Computed values

formula, space group, system, method, remark, result, expt.
HgCu2GeTe2S2, #42, neutral copper-site vacancy, r2SCAN, -, total magnetic moment change ΔM upon vacancy formation 0.00 μB, -
zinc-blende CdS, F-43m, -, derived from a search for surface states (r2SCAN), -, fraction of the bulk semilocal band gap retained at the surface 99 %, -
BiO(NO3), Aem2, -, r2SCAN, -, volume per atom 13.6 A^3/atom, -
Er2AsCl2, #164, -, r2SCAN+D4, -, incompressibility 32 GPa, -
CuLi(331) surface, #227, -, r2SCAN, -, γ_surf 0.87 J/m^2, -
NbTi5C3, #12, -, r2SCAN, -, total magnetic moment per atom 0.02 Bohr magnetons per atom, -
MgAgSb, F-43m, -, r2SCAN, -, volume per atom 23.0 A^3/atom, MgAgSb (I-4c2): volume = 22.27 Å³/atom (diffraction)
V2PdO6, #2, neutral oxygen-site vacancy, r2SCAN, -, total magnetic moment change ΔM upon vacancy formation 0.00 μB, -
TbTi2Ga4, I4/mmm, -, revTPSS, -, mass density 7.35 g/cm³; total density of states (TDOS) at EF 0.84 per eV per atom, -
PdZn3, I4/mmm, -, r2SCAN, -, shear modulus μ 45 GPa; modulus of elasticity in tension 121 GPa, -
CdCu2GeTe2Se2, #42, -, r2SCAN, -, total magnetic moment per atom 0.00 Bohr magnetons per atom, -
SrPtSi3, I4mm, -, "r2SCAN, quasi-harmonic to first order", -, mean linear thermal expansion coefficient at 300 K from r2SCAN 11.3 ppm/°C; r²SCAN mean coefficient of linear thermal expansion (CLTE) between 300 and 1000 K 12.1 ppm/°C; mode-averaged Grüneisen parameter at 300 K calculated with the r²SCAN functional 1.70; isochoric temperature derivative of pressure at 300 K from r2SCAN 3.49 MPa/K; coefficient of thermal expansion αa in the a direction at 300 K calculated with r2SCAN 12.8 ppm/°C; r2SCAN lattice thermal expansion coefficient (1/b)(db/dT) at 300 K 12.8 ppm/°C, -
CuPt-ordered In0.5Ga0.5P, #160, -, r2SCAN, -, incompressibility 75 GPa, -
SbSeI (antimony selenoiodide), #62, -, r2SCAN+rVV10, -, incompressibility 21 GPa, -
Ca3ZrTi2B6O18, #147, -, TASK, -, calculated VBM–CBM gap 3.81 eV, -
orthorhombic inverse perovskite Ca3SiO, #62, -, r2SCAN, -, mass density 2.63 g/cm³; energy above the lowest-energy combination of other phases -26 meV atom⁻¹; E_coh 4.39 eV atom⁻¹, -
ZrCu2Si2, I4/mmm, (112) surface, r2SCAN, -, work function 4.69 eV, -
FeB2 (iron diboride), #62, (010) surface, the study of adsorption in HSE06 (starting from r2SCAN's structures), -, HSE06-calculated oxygen adsorption energy ΔE_O -0.74 eV; HSE06-calculated sulfur adsorption energy ΔE_S -2.05 eV; oxygen adsorption energy minus sulfur adsorption energy with the HSE06 hybrid functional 1.317 eV, -
InNi2La(001) surface, #51, -, r2SCAN, -, "Ead (intact H2O, r2SCAN) -0.64 eV", -
Al5Ni3Hf2(001) surface, #36, spin-unpolarized, r2SCAN, -, γ_surf 2.10 J/m^2, -
V16CoZn15O48, #1, -, r2SCAN+U, -, volume per atom 10.6 A^3/atom, -
rutile titania, #136, -, r2SCAN, -, shear modulus μ 121 GPa; modulus of elasticity in tension 309 GPa, "shear modulus = 111 GPa (rutile), Young's modulus = 285.1 GPa (Hill average of measured elastic constants)"
zinc-blende BeS, F-43m, -, r2SCAN+rVV10, no self-trapped carrier was found, self-trapping energy EST of a hole 0.00 eV, -
InGaSe2, P3m1, -, rev-vdW-DF2, -, mass density 4.42 g/cm³; energy above the lowest-energy combination of other phases 181 meV atom⁻¹, -